First-principles data

1. TiSnO₄ (space group P4̄2₁m, no. 113): HSE06 hybrid DFT calculated minimum vertical gap between the valence and conduction bands 3.53 eV, calculated band gap in the presence of spin-orbit coupling 3.53 eV, D_calc 5.72 g/cc, decomposition energy (negative if stable) 52 meV/atom
2. bunsenite (NiO): HSE06 hybrid DFT calculated minimum vertical gap between the valence and conduction bands 5.02 eV; vs experimental value: NiO (R-3m): band gap 4.0 eV (powder, O K-edge x-ray emission and absorption)